* Cl5Cs2In [P4/mmm]: vdW-DF2 (remark: doubtful) hole mass (harmonic mean over directions) 1.710 m_e
* Ge2Sc [Cmcm]: v2-sregTM density of states within about 0.2 eV of the Fermi level 0.394 states/eV per atom
* Mg4ZrTiO8 [P-1]: hybrid DFT (HSE06) calculated band gap 4.69 eV
* Hf3RhSb2Zr3 [P-62m]: PET-MAD-S 1.6 (machine-learned potential) lowest optical phonon at the zone centre (negative if imaginary) 80.26 cm⁻¹
* Hf5Ni4Ge [P4/mmm]: DFT (PBEsol) (remark: without LO-TO splitting) highest zone-center phonon 200 cm-1
* AlCu11 [C2/m]: PET-OMat-S (machine-learned potential) formation energy -0.06 eV/atom
* PdGe [Cmcm]: DFT (PBEsol) volume 16.6 Å³/atom [expt.: PdGe (Pnma): volume 15.75 Å³/atom (diffraction)]
* SbSc4Te3 [P2/c]: DFT (PBEsol) volume 24.6 Å³/atom
* RhC6N6H3 [P-31m]: DFT (PBEsol) hole mass (harmonic mean over directions) 2.729 m_e
* GeZr [Pnma], at p = 2 GPa: optB86b-vdW density of states within about 0.2 eV of the Fermi level 0.241 states/eV per atom
* La3N6Ni2 [I4/mmm]: HSEsol (remark: not the ground state; doubtful) density of states within about 0.4 eV of the Fermi level 0.595 states/eV per atom
* O6P4S [P21/c], at p = 3 GPa: r2SCAN+rVV10 hole mass (harmonic mean over directions) 0.672 m_e
* C17H15NO4 [P1], at p = 3 GPa: HSE06+D3 lattice constant a 5.844 Å, lattice constant b 7.301 Å, lattice constant c 7.514 Å, density 1.632 g/cm³, mean distance to the nearest neighbour 1.119 Å, shortest distance from O to its first shell of neighbours 0.973 Å [expt.: C17H15NO4 (P1): a = 6.472, b = 7.728, c = 7.996 Å (single crystal, 293.15 K, single-crystal X-ray diffraction, on the paper's own axes)]
* CSi [P3m1], uniaxial [1-100] strain of +2%: mBJ electron effective mass 0.40 m_e [expt.: unstrained CSi (α, P63mc): electron mass 0.6 m_e (averaged effective mass)]
* Cu3Sc3SiSe8 [P-4]: DFT-LDA calculated band gap 1.09 eV
* Au5Ti3 [P4/mmm]: DFT (PBEsol) magnetic moment 0.00 μB/atom
* CdMgO5Zn3 [P1], uniaxial [010] strain of -1.2%: hybrid DFT (HSE06) volume 12.7 Å³/atom
* AsCu3S4 [P-43m], under biaxial strain of +1% in the (111) plane: DFT (PBEsol) density of states within about 0.2 eV of the Fermi level 0.330 states/eV per atom, energy relative to the unstrained cell 1.475 meV/atom, mean in-plane stress, positive in tension 1.374 GPa
* Ca4LiNb2O12Ta [I4/mmm]: GW (G₀W₀@r2SCAN) calculated band gap 4.19 eV
* Ga2Al3BAs6 [Cm], -1.2% biaxial strain in the (010) plane: M08-SO calculated band gap 3.22 eV
* CrHf2Si2 [C2/m], ferromagnetic order: DFT (r2SCAN) density of states within about 0.4 eV of the Fermi level 0.521 states/eV per atom, spin polarisation near the Fermi level -1.51 %, largest spin moment on one atom 1.977 μB
* Al4Bi3In2P3 [P3m1]: WC (remark: doubtful: it includes the strain energy of another functional's geometry) formation energy -0.10 eV/atom
* ε-FeSi [P213]: GW (G₀W₀@PBE) calculated band gap 0.28 eV [expt.: band gap 0.06 eV (ε, B20)]
* BaO6Ru2Sr [Imm2], uniaxial [001] strain of +1.5%: MS-PBEl density of states within about 0.2 eV of the Fermi level 0.246 states/eV per atom, spin polarisation near the Fermi level -89.02 %, largest spin moment on one atom 1.377 μB
* Ca2O8V3 [C2/m], under biaxial strain of -0.75% in the (001) plane: SevenNet-l3i5 (machine-learned potential) energy relative to the unstrained cell 0.673 meV/atom, mean in-plane stress, positive in tension -1.146 GPa
* Br4CsLi2Rb [Imm2], strained +3.6% in shear between [100] and [010]: optPBE-vdW calculated smallest direct gap 4.292 eV
* YInPt2O7 [Imma]: hybrid DFT (HSE06) volume 11.5 Å³/atom
* AsOS2Sc3 [C2/m]: DFT (PBEsol) density of states within about 0.4 eV of the Fermi level 0.246 states/eV per atom
* Al5IrTi2 [C2/m]: DFT (PBEsol) bulk modulus 136 GPa
* TaNb2W3Al2 [C2]: r2SCAN+rVV10 density of states within about 0.2 eV of the Fermi level 0.948 states/eV per atom
* InSiZr6 [P-6m2]: hybrid DFT (HSE06) density of states within about 0.2 eV of the Fermi level 0.435 states/eV per atom
* BaYAs [I4/mmm]: PET-MAD-S 1.6 (machine-learned potential) bulk modulus 42 GPa